{"compound": "Ca2AuO2Cl", "space_group": "R-3m", "method": "HSEsol", "computed smallest direct gap [eV]": 4.030}
{"compound": "GaAl2N2Sb", "space_group": "P21", "method": "DFT-PBEsol", "remark": "doubtful", "static dielectric constant": 22}
{"compound": "Ta3Ti", "space_group": "C2/m, #12", "method": "DFT (LDA)", "density of states within about 0.4 eV of the Fermi level [states/eV per atom]": 1.499}
{"compound": "Pb3Ge11", "space_group": "R3m", "method": "DFT-PBEsol", "remark": "without LO-TO splitting", "highest zone-center phonon [cm-1]": 259}
{"compound": "Sr2Ba2SSe3", "space_group": "Pmmm, #47", "method": "DFT-PBEsol", "mean electronic relative permittivity": 5.329, "long-wavelength refractive index (mean over directions)": 2.308}
{"compound": "Ti3ZrRu4", "space_group": "Pmmm", "method": "optPBE-vdW", "computed band gap [eV]": 0.0}
{"compound": "AlMgScO4", "space_group": "R3m, #160", "measured": "AlMgScO4 (R-3m): refractive index = 1.7489 (at 1690 nm, along c, Mueller-matrix ellipsometry)", "method": "HSE06+BSE", "binding energy of the lowest direct exciton [eV]": 0.961, "energy of the lowest bright exciton [eV]": 5.186, "refractive index at 589 nm with excitons": 1.879}
{"compound": "NaZnSeH", "space_group": "R-3m", "system": "-0.75% biaxial strain in the (11-20) plane", "method": "DFT-r2SCAN", "energy relative to the unstrained cell [meV/atom]": 0.444, "mean in-plane stress, positive in tension [GPa]": -0.525}
{"compound": "Ti2TaN3", "space_group": "Amm2, #38", "method": "DFT-PBEsol", "bulk modulus [GPa]": 297}
{"compound": "AuLa3S6", "space_group": "P-1, #2", "system": "-1.2% biaxial strain in the (001) plane", "method": "DFT-HSE06", "longest distance from S to its first shell of neighbours [Å]": 2.887, "strain normal to the (001) plane [%]": 1.543}
{"compound": "Cu2AgBr4", "space_group": "I-4, #82", "system": "on the lattice of AgCu2I4", "method": "DFT-PBEsol", "density of states within about 0.2 eV of the Fermi level [states/eV per atom]": 1.128}
{"compound": "IrHfCa", "space_group": "P4/nmm, #129", "method": "DFT-r2SCAN", "lattice constant a [Å]": 4.506, "lattice constant c [Å]": 7.214, "density [g/cm³]": 9.315, "mean distance to the nearest neighbour [Å]": 2.824}
{"compound": "Ca4Cu2SbAsBi2", "space_group": "Cm, #8", "method": "DFT-r2SCAN", "density of states within about 0.2 eV of the Fermi level [states/eV per atom]": 0.452}
{"compound": "HgMnS2", "space_group": "Pmc21, #26", "method": "PET-OMat-S (machine-learned potential)", "remark": "not the ground state", "lowest optical phonon at the zone centre (negative if imaginary) [cm⁻¹]": 22.97}
{"compound": "MgCa4Te5", "space_group": "Immm, #71", "system": "+1% biaxial strain in the (001) plane", "method": "PET-OMat-S (machine-learned potential)", "volume [Å³/atom]": 32}
{"compound": "manganese orthostannate", "space_group": "Cmmm, #65", "method": "DFT-PBEsol", "formation energy [eV/atom]": -1.4}